Calculated properties

| Formula | Space group | Case | Theory | Remark | Result | lab value |
|---|---|---|---|---|---|---|
| rhombohedral tin copper oxide Sn₃CuO₄ | No. 160 | pressurized to 1 GPa | rev-vdW-DF2 | - | calculated bandgap energy 0.00 eV | - |
| tetragonal intermetallic AgCuSn | No. 107 | pressurized to 16 GPa | PBEsol | - | average volume per atom 15.3 Å3/atom | - |
| cubic BaZrO₃ | No. 221 | +2.4% biaxial (110) strain at constant perpendicular cell length | rigid-ion Morse (force field) | without LO-TO splitting | ω_max(Γ) 748 cm⁻¹ | unstrained BaZrO3 (cubic perovskite, Pm-3m): highest zone-centre phonon 516 cm⁻¹ (single crystal, infrared reflectivity with Kramers-Kronig analysis) |
| orthorhombic Ga₂AlP₂Sb | No. 44 | - | PET-MAD-S 1.6 (machine-learned potential) | - | average volume per atom 23.0 Å3/atom | - |
| orthorhombic BaTeF₆ | No. 43 | uniaxial [010] strain of -2% | r2SCAN | - | lattice parameter a 15.11 Å; lattice parameter b 14.90 Å; lattice parameter c 8.983 Å; calculated density 4.980 g cm⁻³; mean nearest-neighbour distance 2.110 Å; distance from barium to the closest atom in its first coordination shell 2.554 Å | BaTeF6 (Fdd2): a = 15.059, b = 15.206, c = 9.005 Å (diffraction, on the paper's own axes) |
| trigonal cadmium mercury zinc telluride CdHgZnTe₃ | No. 156 | -3.6% isotropic strain within the (0001) plane | r2SCAN | - | strain energy per atom 21.74 meV per atom; average in-plane stress (tensile positive) -3.019 GPa | - |
| MgZnO2 | R-3m | +2.25% biaxial strain in the (0001) plane, other dimensions held | PBE | - | mean nearest-neighbour distance 2.170 Å; distance from zinc to the closest atom in its first coordination shell 2.190 Å; longest center-to-vertex distance in the Zn coordination polyhedron 2.201 Å | - |
| tetragonal intermetallic FeCo₃PtNi₃ | No. 115 | - | vdW-DF-C09 | - | mean density of states in a window of roughly ±0.2 eV centred on EF 1.044 states/eV per atom; spin polarisation near the Fermi level -59.15 %; maximum spin magnetic moment on a single atom 2.603 Bohr magnetons | - |
| fluorite-type CoSi2 | Fm-3m | - | PET-OMat-S (machine-learned potential) | - | average volume per atom 12.8 Å3/atom | volume 12.87 Å³/atom (diffraction) |
| tetragonal intermetallic FePt₂Ni | No. 123 | uniaxial [001] strain of +2% | PBE | - | magnetization M 1.17 μB/atom | - |
| monoclinic chromium aluminum boride CrAlB₃ | No. 8 | - | PBEsol | - | distance from aluminum to the closest atom in its first coordination shell 2.225 Å; longest center-to-vertex distance in the Al coordination polyhedron 2.557 Å | - |
| rhombohedral GeHfN₂ | No. 166 | - | optB88-vdW | - | average volume per atom 13.0 Å3/atom | - |
| orthorhombic perovskite RbNbO₃ | - | uniaxial [001] strain of -2.4% | PBEsol | - | strain energy per atom 4.322 meV per atom; axial stress under uniaxial loading (tensile positive) -4.189 GPa | - |
| orthorhombic tantalum niobium oxide TaNbO₅ | No. 31 | - | PBEsol | - | longest center-to-vertex distance in the O coordination polyhedron 2.217 Å | - |
| SnC | R3m | - | rev-vdW-DF2 | - | average volume per atom 17.4 Å3/atom | - |
| rhombohedral ordered NiGe₀.₂₅Si₀.₇₅ | No. 146 | +0.5% isotropic strain within the (0001) plane | PBE | - | mean density of states in a window of roughly ±0.2 eV centred on EF 0.361 states/eV per atom; strain energy per atom 0.445 meV per atom; average in-plane stress (tensile positive) 1.150 GPa | - |